| Compound | Space group | Case | Theory | Result | lab value |
|---|---|---|---|---|---|
| Ca$_2$Ti$_5$O$_9$ | P$\bar{1}$ | - | r²SCAN+U | shear modulus G 87 GPa; elastic modulus (E) 223 GPa | - |
| AlSiAs4Te3 | P-3 | (10-13) surface | r²SCAN+rVV10 | surface energy σ 0.4 J/m2 | - |
| G-La$_2$Si$_2$O$_7$ | P2$_1$/c | - | r²SCAN | volumetric mass density 4.69 g/cm3; energy above the lowest-energy combination of other phases 5 meV atom⁻¹; cohesive energy per atom 6.86 eV atom⁻¹ | density = 4.85 g/cm³ (monoclinic) |
| Ti3AlN | Cmcm | - | r²SCAN | formation enthalpy -1.1 eV atom⁻¹ | - |
| GeS2 | I41/acd | - | HSE | V/N 27 Å³ per atom | GeS2 (I-42d): volume = 22.88 Å³/atom (diffraction) |
| BaMgO$_2$ | P3$_1$21 | - | HSE | theoretical direct band gap 4.86 eV; theoretical SOC-corrected band gap 4.74 eV | - |
| SrCu$_{16}$In$_8$B$_7$HSe$_{31}$ | P1 | - | r²SCANh | volumetric mass density 5.67 g/cm3 | - |
| (CO2)(SO2F2) | P42cm | (203) surface | r²SCAN+rVV10 | surface energy σ 0.1 J/m2 | - |